DFT results

Compound & Space group & System & Method & Volume per atom [A^3/atom] & expt. \\
\hline
BiSbS$_3$ & R3m & uniaxial strain ∥ [1$\bar{1}$00]: -3% & vdW-DF-cx & 25 & - \\
PtNi$_5$ intermetallic & Pmmm & uniaxial strain ∥ [001]: -1% & GGA-PBE & 12 & - \\
ZrSe2 & P42/nmc & - & optB88-vdW & 24 & - \\
niobium tungsten oxide NbWO$_5$ & Amm2 & +1.2% (001) biaxial strain & GGA-PBEsol & 14 & - \\
Pb$_3$S$_2$Se & P$\bar{3}$m1 & - & GGA-PBE & 28 & - \\
gallium aluminum antimonide GaAlSb$_2$ & P3m1 & - & GGA-PBEsol & 29 & - \\
hafnium vanadium selenide HfV$_3$Se$_8$ & P1 & - & GGA-PBE & 21 & - \\
cesium titanium chloride Cs$_2$TiCl$_6$ & Fm$\bar{3}$m & - & PW91 & 33 & volume 29.64 Å³/atom (diffraction) \\